Q: What does HSEsol give for Nb5Mo [Cmmm] (-3.6% uniaxial strain parallel to [010])?
A: The cell volume per atom is 16.9 Å3/atom.

Task: estimate the r2SCAN result for CaY2InS [P4/mmm].
Answer: cell volume per atom 28.1 Å3/atom

Q: What does r2SCAN give for LaAuMn2 [R3m] (remark: not the ground state)?
A: The cell volume per atom is 23.5 Å3/atom.

Q: What does OFR2 give for ZrSi2O6 [P-31m]?
A: The cell volume per atom is 9.5 Å3/atom.

Task: estimate the BLYP+D3(BJ) result for KNaBaSn [F-43m].
Answer: cell volume per atom 33.3 Å3/atom

Task: estimate the PET-OMat-S (machine-learned potential) result for C40 CrSi2 [P6222] ((0001)-plane biaxial strain: -0.5%).
Answer: cell volume per atom 11.8 Å3/atom
Experimentally, unstrained CrSi2 (P6422) has a volume of 12.02 Å³/atom (diffraction).

Task: estimate the PBEsol result for Zn2Sn2AsBiSb2 [C2].
Answer: cell volume per atom 30.1 Å3/atom

Q: What does rVV10 give for CaMgAsCl [R-3m] (pressure: 6 GPa)?
A: The cell volume per atom is 22.0 Å3/atom.

Q: What does optB88-vdW give for Y2AsTe [R-3m]?
A: The cell volume per atom is 26.9 Å3/atom.

Q: What does HSE06 give for LaMo2Si2N [I4/mmm]?
A: The cell volume per atom is 16.7 Å3/atom.

Task: estimate the PET-OMat-S (machine-learned potential) result for Al3As2Sb [I-4m2] (-1.5% biaxial strain in the (001) plane).
Answer: cell volume per atom 25.3 Å3/atom

Q: What does PBEsol give for SrLaN4 [C2]?
A: The cell volume per atom is 14.5 Å3/atom.